First-principles data

When diamond (C) synthesized at 1700 °C with boron doping at a level of 10^19.9 cm⁻³ is calculated with HSE (25% exact exchange, 33% in cubic BN) defect energies in mass action (remark: an upper limit), the log10 of the compensating charge per cm³ is 12.
When Li2TeO4 (C2/c) is calculated with DFT (r2SCAN), the volume is 10.6 Å³/atom. In the lab, Li2TeO4 (P4122) shows a volume of 10.82 Å³/atom (diffraction).
When Ba11Te9F4 (R-3m) is calculated with r2SCAN+rVV10, the volume is 37.6 Å³/atom.
We ran DFT (r2SCAN) on beta-silver tetraiodomercurate and found that its formation energy is -0.34 eV/atom.
When GaSb:Cd ([Cd] = 10^19.81 cm⁻³, growth temperature 450 °C, anion share 0.75) is calculated with VASP (PBEsol with hybrid band edges), the log10 of the holes per cm³ is 19.81, the log10 of the compensating charge per cm³ is 15.63 and the supersaturation is 0.121 eV.
When the K form of Al-substituted siliceous chabazite containing 0 Ge is calculated with our DFT code (PBE-D4), the binding of N2 is 27.1 kJ/mol, the binding of CO2 is 42.5 kJ/mol and the largest sphere that passes is 3.3 Å.
We ran VASP (PBEsol with hybrid band edges) on Si–8% Ge alloy grown at 900 °C with Ga and Sn concentrations of 10^20.16 and 10^20.1 cm⁻³ respectively (remark: in holes, at the solubility limit) and found that its log10 of the doping limit per cm³ is 19.61.
We ran DFT (r2SCAN) on an oxygen interstitial defect (O_i) in Nb5AlSn3 intermetallic (P63/mcm) and found that its binding energy of one added O atom is 1.48 eV, its volume that one added O atom takes up is 12.9 Å³ and its change of the cell's net moment with one O atom added is 0.00 μB.